First-principles data

Compound  Space group  Case  experimental value  Method  Remark  Result
LaCoSi  I41md  -  -  HSE  -  volume per atom 19.9 A^3/atom
Mn₂OsC₆As₆  P-31m  -  -  LDA  -  magnetization M 0.67 Bohr magnetons per atom
CaIrGa₃  I4mm  -  -  SG4  -  volume per atom 19.0 A^3/atom
Mn6SSe2Te3  Pm  -  -  MACE-MPA-0 (machine-learned potential)  not the ground state; without LO-TO splitting  highest-frequency Γ mode without LO–TO splitting 246 cm⁻¹
Pb₃MgS₃Se  R3m  -  -  GGA-PBEsol  -  G_VRH 30.53 GPa; isotropic Young's modulus in the Voigt–Reuss–Hill (VRH) scheme 78.62 GPa; elastic constant C11 93.95 GPa; elastic constant C12 40.97 GPa; elastic constant C13 47.67 GPa
AlNiCu  P4mm  -  -  GGA-PBEsol  -  E_form -0.24 eV/atom
Heusler TaNi₂Ga  -  -  -  GGA-PBEsol  without LO-TO splitting  highest-frequency Γ mode without LO–TO splitting 198 cm⁻¹
Ge₄C  R3m  (0001) biaxial strain, ε = +2%  -  GGA-PBEsol  without LO-TO splitting  highest-frequency Γ mode without LO–TO splitting 630 cm⁻¹
GaAl2N3  I-4m2  +0.8% uniaxial strain along [100]  -  r²SCAN  -  wavenumber of the lowest-lying optical phonon at the Brillouin zone centre (negative if imaginary) 225.2 cm⁻¹; lattice thermal conductivity (κxx + κyy + κzz)/3 at 300 K 126.4 W/(m·K); κL perpendicular to c at 300 K 148.2 W/(m·K); lattice thermal conductivity (κxx + κyy + κzz)/3 at 300 K with one isotope per element 132.6 W/(m·K)
K₂CsNbO₄  I-4  -  -  GGA-PBEsol  -  wavenumber of the lowest-lying optical phonon at the Brillouin zone centre (negative if imaginary) 56.53 cm⁻¹; average electronic part of the relative permittivity 2.725; isotropically averaged refractive index n(λ → ∞) 1.651; optical birefringence (extraordinary minus ordinary) 0.038
LaZn₂Al₂  P4/mmm  -  -  MACE-MPA-0 (machine-learned potential)  -  E_form -0.41 eV/atom
TiZrZn2  Fm-3m  -  -  MACE-MPA-0 (machine-learned potential)  without LO-TO splitting  highest-frequency Γ mode without LO–TO splitting 203 cm⁻¹
LiTeF₆  Fm-3m  -  -  optB88-vdW  -  density of electronic states g(E) within roughly 0.2 eV on either side of the Fermi level 0.451 states/eV per atom
LaInOTe₂  Aem2  -  -  GGA-PBEsol  doubtful: the gap is so narrow that the bands may be inverted  electron effective mass m* 0.46 m₀
rock salt sodium bromide  Fm-3m  -  volume 26.64 Å³/atom (diffraction)  PET-OMAD-S (machine-learned potential)  -  volume per atom 26.1 A^3/atom
B2NP  P-4m2  -1.5% biaxial strain in the (110) plane  -  GW (G0W0 from r2SCAN)  -  calculated energy gap 2.17 eV
CoNiAgIr  Pmm2  -  -  MS-PBEl  -  volume per atom 13.6 A^3/atom
AuC₂N₃  Cmcm  (001) biaxial strain, ε = -2.4%  -  r2SCAN+rVV10  -  strain energy per atom 2.359 meV/atom; mean in-plane stress σ∥ (positive = tensile) -1.261 GPa
BaZrAs₂O₈  C2/m  constrained to the BaTiAs₂O₈ lattice  -  HSE  -  average nearest-neighbor distance 1.785 Å; ⟨d⟩ from the Zr site to its 6 NNs 2.061 Å
divanadium hydride (V₂H)  C222  -  -  HSE  without LO-TO splitting  highest-frequency Γ mode without LO–TO splitting 1598 cm⁻¹
In4AlP4As  Imm2  -  -  PET-OMAD-S (machine-learned potential)  without LO-TO splitting  highest-frequency Γ mode without LO–TO splitting 387 cm⁻¹
Zn₃Mg₃Se₅Te  P3m1  -  -  PET-OMAD-S (machine-learned potential)  -  elastic constant C44 14.77 GPa; Hill-averaged Poisson ratio 0.338; polycrystalline longitudinal sound velocity 4.149 km/s; shear sound speed (polycrystalline) 2.055 km/s; Debye temperature (elastic) 234.2 K
Rb₂LiAlF₆  P-3m1  -  -  HSE  -  volume per atom 15.2 A^3/atom
HfTiNbC₃  I4mm  -  -  MS-PBEl  -  E_form -0.82 eV/atom